DFT results

Compound; Symmetry; Functional; net spin moment [μB per atom]; observed
Sc4AgIn; C2/m; r2SCAN; 0.62; -
Pu₂HCl₈; P-1, triclinic; r2SCAN+U; 0.82; -
barium iron oxide (BaFeO₃); P6₃/mmc, hexagonal; r2SCAN+U; 0.00; BaFeO3 (cubic perovskite, Pm-3m): saturation moment per atom = 0.7 μB (powder, in a saturating field, magnetisation)
CePd2Al2; P4/nmm; r2SCAN; 0.25; -
12R-Cs₂NaFeF₆; -; r2SCAN+U; 0.00; -
ytterbium plutonium oxide (YbPuO₄); R-3m, rhombohedral; r2SCAN+U; 0.33; -
intermetallic Sc₂Co₃Al; R-3m, rhombohedral; r2SCAN; 0.00; -
iron thiogallate; I-42m, tetragonal; r2SCAN; 0.00; -
intermetallic U₃Ni₅Al₁₉; Cmcm, orthorhombic; r2SCAN; 0.00; -
intermetallic Ni₄Cu; Immm, orthorhombic; r2SCAN; 0.53; -
cesium cerium cadmium selenide (CsCeCdSe₃); Cmcm, orthorhombic; r2SCAN+rVV10; 0.00; -
Fr2CuMoCl6; Fm-3m; r2SCAN+U+rVV10; 0.00; -
thallium aluminum vanadium fluoride (TlAlVF₆); Imma, orthorhombic; r2SCAN+U; 0.00; -
barium zirconium vanadium sulfide (Ba₂ZrVS₆); Fm-3m, cubic; r2SCAN; 0.10; -
potassium calcium neptunium oxide (K₂Ca₂NpO₆); C2/m, monoclinic; r2SCAN+U; 0.09; -
intermetallic Y₂Ga; Pnma, orthorhombic; r2SCAN; 0.34; -